Calculated properties

Task: estimate the r2SCAN+SOC result for the (100) surface plane of CdC4N2H4Cl2 (C2/m) (11.5 Å film).
Answer: surface energy 0.08 J/m2

Q: What does r2SCAN+rVV10 give for Hf substituting for Ti in TiVMo2O6 (R3) (1 in 4) (remark: doubtful)?
A: The net spin moment of the cell is 5.999 μB and the largest spin moment on one atom is 1.882 μB.

Task: estimate the HSE06 result for Ga3AlN4 (R3m).
Answer: calculated widest gap near the Fermi level 3.493 eV and calculated gap between filled and empty levels 3.493 eV
Experiment gives Ga3AlN4 (alloy, P63mc) a band gap of 3.95 eV (film, 106 nm, 300 K, spectroscopic ellipsometry).

Q: What does HSE06 give for Sn6GaGe8C3 (P1) (middle pair) (remark: doubtful: it includes the strain energy of another functional's geometry)?
A: The interaction energy of the pair (negative for attraction) is -0.045 eV.

Q: What does r2SCAN+D4 give for the (11-20) surface of Ac2S2Te (P-3m1) (9.7 Å film)?
A: The electron affinity is 2.24 eV.

Q: What does PET-MAD-S 1.6 (machine-learned potential) give for the neutral point defect V_Si (site 2 of 5) in GeSi5 (P-6m2) (48-atom cell, Ge-rich)?
A: The defect formation energy is 3.18 eV.

Task: estimate the PET-MAD-S 1.6 (machine-learned potential) result for Cs2KRbAs6 (Fmm2).
Answer: volume 37.3 Å³/atom

Task: estimate the PET-OMat-S (machine-learned potential) result for the (100) surface plane of MgLaRhGe2 (I-4m2) (8.3 Å film).
Answer: surface energy 1.05 J/m2

Q: What does HSE03 give for ordered SnS0.25Se1.75 (Cm) (remark: doubtful)?
A: The hole mass (harmonic mean over directions) is 0.433 m_e.

Q: What does r2SCAN+D3(BJ) give for a 2D sheet of W4MoS6Te4 (Cm) (1 layer)?
A: The energy of formation is -0.55 eV/atom.

Q: What does mBEEF give for the point defect P_Te (site 3 of 4) in MgCd4SeTe4 (Cm) (1 in 12) (remark: doubtful: it includes the strain energy of another functional's geometry)?
A: The substitution energy is 2.08 eV.

Task: estimate the PBEsol result for the (100) surface of MgSc2Sn2 (P4/mbm) (3.7 Å film).
Answer: density of states within about 0.2 eV of the Fermi level 1.395 states/eV per atom

Q: What does PBEsol+D3 give for the (010) surface of RbSnCl3 (Amm2) (11.4 Å film) (remark: doubtful: the cells may differ in a second way, such as a distortion that only some of them made, so their differences needn't come from the stated change)?
A: The electron affinity is 3.15 eV.

Task: estimate the PBEsol result for V6Mo2Mn (C2/m) (remark: without LO-TO splitting).
Answer: top optical phonon 306 cm-1

Task: estimate the TM result for the neutral point defect V_S (next to 3 Mg and 3 Y) in MgY2S3 (P-3m1) (24-atom cell, from the pure elements) (remark: doubtful: it includes the strain energy of another functional's geometry).
Answer: defect formation energy 4.42 eV

Task: estimate the r2SCAN+rVV10 result for CaRuGa2 (R-3m).
Answer: density of states within about 0.4 eV of the Fermi level 0.454 states/eV per atom